compound & space group & case & functional & remark & result & experiment \\
\hline
Pb$_{7}$S$_{4}$Se$_{3}$ & C2/m, #12 & - & BEEF-vdW & - & calculated largest energy gap near the Fermi level 0.528 eV; calculated energy of the lowest unoccupied state relative to the highest occupied state 0.528 eV & - \\
ordered InP$_{0.75}$As$_{0.25}$ & I2$_{1}$2$_{1}$2$_{1}$, #24 & - & HSEsol & - & calculated largest energy gap near the Fermi level 0.977 eV; calculated energy of the lowest unoccupied state relative to the highest occupied state 0.977 eV & - \\
TiSnTe$_{4}$ & I$\bar{4}$, #82 & - & HSE06 & - & calculated largest energy gap near the Fermi level 0.589 eV; calculated energy of the lowest unoccupied state relative to the highest occupied state 0.589 eV & - \\
rhombohedral perovskite LaAlO$_{3}$ & - & Ru incorporated on the Al sublattice (Ru$_{Al}$), 1 in every 8 substituted & HSE06 & doubtful & calculated largest energy gap near the Fermi level 2.182 eV & undoped LaAlO3 (perovskite, R-3c): band gap = 5.6 eV \\
RbCrO$_{3}$Cl & P2$_{1}$/c, #14 & neutral O interstitial (O$_{i}$), 24-site supercell & MGGAC & - & calculated largest energy gap near the Fermi level 2.699 eV; calculated energy of the lowest unoccupied state relative to the highest occupied state 2.699 eV & - \\
SrVP$_{2}$O$_{8}$ & C2/m, #12 & - & HISS & doubtful & calculated largest energy gap near the Fermi level 4.001 eV & - \\
Ba2P7I & P21/m & - & PBEsol & - & calculated largest energy gap near the Fermi level 1.439 eV; calculated energy of the lowest unoccupied state relative to the highest occupied state 1.439 eV & - \\
CsCuZrSe$_{3}$ & Cmcm, #63 & Sb incorporated on the Se sublattice (Sb$_{Se}$) (6-fold site), 1 in every 18 substituted & HSE06 & - & calculated largest energy gap near the Fermi level 0.702 eV; calculated energy of the lowest unoccupied state relative to the highest occupied state 0.000 eV & - \\
Mg2Al2Se3Te2 & P-3m1 & neutral Te vacancy, 63-atom cell & DD-r²SCANH & - & calculated largest energy gap near the Fermi level 2.347 eV; calculated energy of the lowest unoccupied state relative to the highest occupied state 2.347 eV & - \\
Mg2CdZnS4 & I-42m & Ga substituting for Cd, 1 in 4 & HSE06 & - & calculated largest energy gap near the Fermi level 2.695 eV; calculated energy of the lowest unoccupied state relative to the highest occupied state 0.000 eV & - \\
In$_{8}$P$_{5}$As$_{2}$Sb & Amm2, #38 & - & r²SCAN & - & calculated largest energy gap near the Fermi level 0.392 eV; calculated energy of the lowest unoccupied state relative to the highest occupied state 0.392 eV & - \\
ordered Sn$_{0.125}$Ge$_{0.875}$Se & Pm, #6 & neutral Se vacancy (V$_{Se}$) (site 5 of 8), 32-site supercell & r²SCAN+rVV10 & - & calculated largest energy gap near the Fermi level 0.726 eV; calculated energy of the lowest unoccupied state relative to the highest occupied state 0.726 eV & - \\
AgNCO & Cmcm, #63 & Na incorporated on the Ag sublattice (Na$_{Ag}$), doped with 12.5% sodium & LDA & - & calculated largest energy gap near the Fermi level 2.129 eV; calculated energy of the lowest unoccupied state relative to the highest occupied state 2.129 eV & undoped AgNCO (Cmcm): optical gap = 4.0 eV (optical) \\
ordered Cd$_{0.125}$Zn$_{0.875}$S & Pm, #6 & Al incorporated on the Zn sublattice (Al$_{Zn}$) (site 4 of 7), 1 in every 14 substituted & HSE06 & doubtful: the run may have ended in a false, metastable or unconverged electronic or spin state & calculated largest energy gap near the Fermi level 2.819 eV & - \\
In$_{2}$Ga$_{2}$P$_{3}$As & Amm2, #38 & Al incorporated on the In sublattice (Al$_{In}$), 1 in every 8 substituted & MN12-SX & - & calculated largest energy gap near the Fermi level 1.318 eV; calculated energy of the lowest unoccupied state relative to the highest occupied state 1.318 eV & - \\
Mg$_{2}$Zn$_{3}$SSe$_{4}$ & R3m, #160 & - & HSEsol & - & calculated largest energy gap near the Fermi level 2.560 eV; calculated energy of the lowest unoccupied state relative to the highest occupied state 2.560 eV & - \\
YTl$_{2}$InBr$_{6}$ & R3, #146 & Pb incorporated on the In sublattice (Pb$_{In}$), 1 in every 4 substituted & DD-r²SCANH & doubtful & calculated largest energy gap near the Fermi level 2.585 eV & - \\
MnCl$_{2}$Br$_{2}$ & P$\bar{1}$, #2 & Nb incorporated on the Mn sublattice (Nb$_{Mn}$), 1 in every 6 substituted & GW (G₀W₀@r²SCAN) & - & calculated largest energy gap near the Fermi level 1.644 eV; calculated energy of the lowest unoccupied state relative to the highest occupied state 1.644 eV & - \\
Mo$_{3}$S$_{2}$SeTe$_{3}$ & Cm, #8 & - & HSE06 & - & calculated largest energy gap near the Fermi level 1.176 eV; calculated energy of the lowest unoccupied state relative to the highest occupied state 1.176 eV & - \\
Ca$_{2}$SnSe$_{4}$ & Pbam, #55 & Br incorporated on the Se sublattice (Br$_{Se}$) (next to 4 Ca and 1 Sn), 1 in every 16 substituted & LDA & - & calculated largest energy gap near the Fermi level 0.738 eV; calculated energy of the lowest unoccupied state relative to the highest occupied state 0.000 eV & - \\
Ga2Al3BN6 & R3 & neutral Al-on-B antisite, 48-atom cell & B3LYP & - & calculated largest energy gap near the Fermi level 5.413 eV; calculated energy of the lowest unoccupied state relative to the highest occupied state 5.413 eV & - \\
MgCdSSe & P3m1, #156 & As incorporated on the S sublattice (As$_{S}$) (site 3 of 3), 1 in every 9 substituted & optB88-vdW & doubtful & calculated largest energy gap near the Fermi level 1.011 eV & - \\
ordered Mg$_{0.5}$Zn$_{0.5}$Te & Pnma, #62 & - & HSE06 & - & calculated largest energy gap near the Fermi level 2.623 eV; calculated energy of the lowest unoccupied state relative to the highest occupied state 2.623 eV & - \\
K$_{2}$Te$_{5}$ & C2/m, #12 & Sb incorporated on the Te sublattice (Sb$_{Te}$) (4-fold site), 1 in every 20 substituted & r²SCAN & doubtful: the moment doesn't fit the electron count, so bands are partly filled on this k-mesh & calculated largest energy gap near the Fermi level 0.470 eV; calculated energy of the lowest unoccupied state relative to the highest occupied state 0.000 eV & - \\
GeS$_{2}$ & P4$_{2}$/nmc, #137 & - & DD-r²SCANH & - & calculated largest energy gap near the Fermi level 2.748 eV; calculated energy of the lowest unoccupied state relative to the highest occupied state 2.748 eV & GeS2 (phase not stated): band gap = 3.4 eV \\
InGaO$_{3}$ II & - & As incorporated on the O sublattice (As$_{O}$) (4-fold site), 1 in every 18 substituted & PBEsol & - & calculated largest energy gap near the Fermi level 0.407 eV; calculated energy of the lowest unoccupied state relative to the highest occupied state 0.000 eV & undoped InGaO3 (β-Ga2O3 type, C2/m): band gap = 3.3 eV (approximate) \\
CdZn3Se4 & Pmm2 & - & r²SCAN+D3(BJ) & - & calculated largest energy gap near the Fermi level 1.593 eV; calculated energy of the lowest unoccupied state relative to the highest occupied state 1.593 eV & CdZn3Se4 (alloy, F-43m): band gap = 2.46 eV (film, 15 K, photoluminescence) \\
Ag$_{6}$SiSO$_{8}$ & I4$_{1}$/amd, #141 & Cu incorporated on the Ag sublattice (Cu$_{Ag}$) (5-fold site), 1 in every 12 substituted & r²SCAN & - & calculated largest energy gap near the Fermi level 0.928 eV; calculated energy of the lowest unoccupied state relative to the highest occupied state 0.375 eV & - \\
GeSb$_{2}$Te$_{4}$ & R3m, #160 & Cl incorporated on the Te sublattice (Cl$_{Te}$) (next to 6 Sb), 1 in every 28 substituted & HSE06 & doubtful & calculated largest energy gap near the Fermi level 0.479 eV; calculated energy of the lowest unoccupied state relative to the highest occupied state 0.000 eV & - \\
CaZnSbH & P3m1 & neutral Zn-on-Ca antisite, 36-atom cell & HSE06 & - & calculated largest energy gap near the Fermi level 0.884 eV; calculated energy of the lowest unoccupied state relative to the highest occupied state 0.884 eV & - \\
PbSnTe$_{2}$ & R3m, #160 & neutral Te-on-Sn antisite defect (Te$_{Sn}$), 28-site supercell & r²SCAN & - & calculated largest energy gap near the Fermi level 0.453 eV; calculated energy of the lowest unoccupied state relative to the highest occupied state 0.453 eV & - \\
SnGa$_{4}$O$_{7}$ & Pmn2$_{1}$, #31 & - & HISS & - & calculated largest energy gap near the Fermi level 4.493 eV; calculated energy of the lowest unoccupied state relative to the highest occupied state 4.493 eV & - \\